Computed values

crystal; space group; method; remark; result; experiment
BaRhNbO6; C2; DFT (r2SCAN); -; "electrons per atom (filled shells, O 2p) 4.9; band centre from the valence band top (filled shells, O 2p) -2.85 eV"; -
orthorhombic Cs2GaSb2; Pnma, no. 62; r2SCAN+rVV10; -; distance to the next valence band 0.00 eV; -
orthorhombic Ca2AgBiS4; Fmm2, no. 42; DFT (r2SCAN); -; volume 23.0 Å³ per atom; -
orthorhombic SrCu5Ga2; Immm, no. 71; DFT (r2SCAN); -; "interband ε2 (3 eV) 6.3; interband ε2 (5 eV) 6.0"; -
rhombohedral CdSn2Br6; R-3m, no. 166; r2SCAN+rVV10 shifted to the HSE06 gap; -; "refractive index at 589 nm (across c) 2.39; refractive index at 589 nm (along c) 2.36"; -
Ca8Au2Sn; C2/m; DFT (r2SCAN); -; "permittivity at 633 nm (ε1) -6.8; permittivity at 633 nm (ε2) 12"; -
trigonal LaCeO2S; P3m1, no. 156; DFT (r2SCAN); -; net magnetic moment 0.20 μB per atom; -
rhombohedral MgZn2Cr3O8; R-3m, no. 166; r2SCAN+U; -; site moments (Cr) 2.25 μB; -
C14H8ClCuN4; P2/c; r2SCAN+rVV10; -; calculated band gap 0.46 eV; -
tetragonal Ta5NbRh2; P-4m2, no. 115; DFT (r2SCAN); -; "reflectance (450 nm) 69 %; reflectance (550 nm) 64 %; reflectance (633 nm) 65 %; reflectance (650 nm) 65 %"; -
MgGaAlTe4; I-4; r2SCAN+rVV10 shifted to the HSE06 gap; -; "refractive index at 589 nm (across c) 2.96; refractive index at 589 nm (along c) 3.02"; -
monoclinic Rb3ErTm2Te6; C2/m, no. 12; r2SCAN+rVV10 shifted to the HSE06 gap; 4f levels left out; "calculated onset above band gap 1.04 eV; onset of direct absorption at 10 per μm 3.07 eV; direct absorption at 589 nm 0.00 per μm; efficiency of an ideal solar cell 0.5 μm thick by direct absorption 2.7 %"; -
BiClF8; P-1; r2SCAN+rVV10 shifted to the HSE06 gap; -; "refractive index at 589 nm (at 25° from b) 1.55; refractive index at 589 nm (at 29° from a) 1.69; refractive index at 589 nm (at 7° from c) 1.75"; -
tetragonal Ni2TaIn; P4/mmm, no. 123; DFT (r2SCAN); -; "interband ε2 (0.5 eV) 22; interband ε2 (0.75 eV) 24; interband ε2 (1 eV) 21; interband ε2 (1.25 eV) 21; interband ε2 (1.5 eV) 16; interband ε2 (2 eV) 16"; -
orthorhombic Sm3Ru2Ge2; Pbcm, no. 57; DFT (r2SCAN); -; volume 21.5 Å³ per atom; volume = 21.26 Å³/atom (diffraction)
monoclinic Ba2Ca3Bi4; P21/c, no. 14; r2SCAN shifted to the HSE06 gap + SOC; -; "calculated onset above band gap 0.26 eV; onset of direct absorption at 10 per μm 1.08 eV; direct absorption at 589 nm 35 per μm; efficiency of an ideal solar cell 0.5 μm thick by direct absorption 6.2 %"; -